Calculated properties

Hg3 Te5 Zn2 [I-4m2] was studied in MACE-MPA-0 (machine-learned potential), where its volume equals 34.0 Å³/atom.
Within PET-OMat-S (machine-learned potential), Al2 Ba3 Ga1 Ir3 Sr3 [Cm] is found to have a volume of 34.7 Å³/atom.
Within DFT-PBEsol, Ag5 Au4 In4 Ni3 [P-43m] is found to have a volume of 16.4 Å³/atom.
Ba1 Bi2 Li2 Sr1 [C2/m] was studied in MS-PBEl, where its volume equals 31.9 Å³/atom.
Within r2SCAN+rVV10, Ge2 Ni1 Zr2 [C2/m] is found to have a volume of 16.7 Å³/atom.
Within MACE-MPA-0 (machine-learned potential), Hf4 Pd1 [I4/mmm] is found to have a volume of 20.6 Å³/atom.
Within DFT-PBEsol, body-centered cubic elemental sodium is found to have a volume of 36.3 Å³/atom. Experiment gives it a volume of 39.49 Å³/atom (293 K, diffraction).
Mo1 Re1 Te8 V1 W1 [Cm] was studied in rev-vdW-DF2, where its volume equals 25.1 Å³/atom.